Simulation summary

Compound, Symmetry, System, Theory, Remark, Result, experiment
Be10ZnCdO12, #1, +2% biaxial strain in the (010) plane, DFT-PBE, doubtful, m_h* (harmonic average over directions) 1.636 mₑ, -
CsVMo2O8, #164, -, PBE0, -, magnetization M 0.17 μ_B/atom, -
Ga5BAs6, P3m1, +1.5% biaxial strain in the (10-10) plane, DFT-PBEsol, -, V/N 21.9 A^3/atom, -
Ba2HgB2O6, #166, -, MACE-MPA-0 (machine-learned potential), without LO-TO splitting, top zone-centre optical mode 1114 cm^-1, -
CdMg2As2, P-3m1, -, DFT-PBE, without LO-TO splitting, top zone-centre optical mode 261 cm^-1, -
YInGa2O6, #8, -1.2% uniaxial strain along [100], DFT-PBE, doubtful, m_h* (harmonic average over directions) 2.829 mₑ, -
NbWS4, #187, +1% biaxial strain in the (0001) plane, LAK, -, theoretical VBM–CBM gap 0.00 eV, -
PbSiC2, P3m1, -, DFT (r2SCAN), -, enthalpy of formation 0.79 eV atom⁻¹, -
Cu2WS2Se2, -, "2D sheet, +1.6% biaxial strain in its plane", PW91, doubtful, IP 5.54 eV, -
TaNbTe5, #6, at 2 GPa, DFT-PBE, -, unit-cell edge length a 5.461 Å; lattice parameter b 5.500 Å; c lattice constant 8.477 Å; density ρ 6.243 g/cc; mean nearest-neighbor separation 2.687 Å; shortest Ta–neighbor distance in the first coordination shell 2.622 Å, -
InCuO, #39, -, SevenNet-0 (machine-learned potential), -, enthalpy of formation -0.54 eV atom⁻¹, -
WTi2VO8, #47, -1% uniaxial strain along [100], DFT-PBE, -, distance from oxygen to the furthest atom in its first coordination sphere 2.033 Å; average transverse strain 0.325 %, -
GeCTe4, #5, at 3 GPa, DFT-PBE, -, density ρ 5.985 g/cc; mean nearest-neighbor separation 2.302 Å; shortest Ge–neighbor distance in the first coordination shell 2.623 Å; distance from germanium to the furthest atom in its first coordination sphere 2.771 Å; ΔV/V_0 -22.66 %, -
ordered Cd0.25Zn0.75O, #160, -1.5% biaxial strain in the (0001) plane, DFT-PBEsol, doubtful: the gap is so narrow that the bands may be crossed or inverted, theoretical lowest direct band-gap energy E_dir 0.031 eV, "Cd0.25Zn0.75O (alloy, P63mc): band gap 2.46 eV (film, near-band-edge luminescence)"
HfIr2, Fd-3m, -, optB88-vdW, -, lowest zone-center optical phonon frequency (negative if imaginary) -94.51 cm^-1, -
cubic double perovskite barium magnesium tungstate, -, -, DFT-PBE, -, unit-cell edge length a 8.175 Å; density ρ 7.037 g/cc; mean nearest-neighbor separation 2.157 Å; shortest O–neighbor distance in the first coordination shell 1.950 Å; distance from oxygen to the furthest atom in its first coordination sphere 2.137 Å, "a = 8.101 Å (single crystal, 100 K, single-crystal X-ray diffraction)"
Cs2ClBr, P4/mmm, -, r2SCAN+D3(BJ), -, enthalpy of formation -2.26 eV atom⁻¹, -
CuMgHBr2, #10, -, PBE+U, -, m_h* (harmonic average over directions) 0.925 mₑ, -
MgSiP2, P3m1, on the lattice of MgSiAs2, DFT-PBEsol, -, lowest zone-center optical phonon frequency (negative if imaginary) 89.77 cm^-1, -
Na3As-type rubidium antimonide, -, +2.4% biaxial strain in the (0001) plane, DFT-PBEsol, -, ε_zz (z normal to the (0001) plane) -0.625 %, -
Pb3S2Se, #139, +2.4% biaxial strain in the (001) plane, DFT-PBE, -, unit-cell edge length a 4.404 Å; c lattice constant 18.12 Å; density ρ 7.224 g/cc; mean nearest-neighbor separation 2.986 Å; shortest Se–neighbor distance in the first coordination shell 3.085 Å; distance from selenium to the furthest atom in its first coordination sphere 3.114 Å, -
AlB7P8, #44, -, DFT (LDA), doubtful: it includes the strain energy of another functional's geometry, enthalpy of formation 0.18 eV atom⁻¹, -
SnGeTe2, Cm, -, DFT-PBE, -, lowest zone-center optical phonon frequency (negative if imaginary) 60.98 cm^-1, -
Hf2ZrS5Se, #156, +0.75% biaxial strain in the (0001) plane, HSE06@PBE, -, theoretical VBM–CBM gap 1.53 eV, -
NiAsSe, #198, at 16 GPa, rSCAN, -, V/N 14.8 A^3/atom, NiAsSe (P213) at ambient pressure: volume 16.66 Å³/atom (diffraction)
YBiSbO4Br, #139, +0.75% biaxial strain in the (001) plane, PET-OMat-S (machine-learned potential), -, energy difference ΔE with respect to the unstrained lattice 1.338 meV atom⁻¹; average of the two in-plane principal stresses (tension taken as positive) 1.642 GPa, -
W2MoO9, #65, -, MS2, -, theoretical VBM–CBM gap 0.40 eV, -
ordered Ga0.5Al0.5N, #156, -, DFT (LDA), -, V/N 10.9 A^3/atom, -
Ni4GeSi3, R3, -0.5% biaxial strain in the (11-20) plane, DFT-PBE, -, density of states N(E) averaged over approximately E_F ± 0.2 eV 0.335 states/eV per atom, -
IrRh, #25, -, RPBE, -, V/N 14.5 A^3/atom, -
InGaAl2Se6, #146, -, MACE-MPA-0 (machine-learned potential), -, V/N 22.6 A^3/atom, -
Zr3NbTi4Si8, #25, +0.8% biaxial strain in the (010) plane, PET-MAD-S 1.6 (machine-learned potential), -, energy difference ΔE with respect to the unstrained lattice 1.081 meV atom⁻¹; average of the two in-plane principal stresses (tension taken as positive) 1.336 GPa, -